Simulation summary

## hexagonal La$_2$O$_3$, -1.5% biaxial strain in the (0001) plane
DFT (PBEsol) results
remark: without LO-TO splitting
highest phonon wavenumber at q = 0 (without LO–TO splitting): 442 cm⁻¹
experiment: unstrained La2O3 (P-3m1): highest zone-centre phonon 408 cm⁻¹ (single crystal, Raman spectroscopy)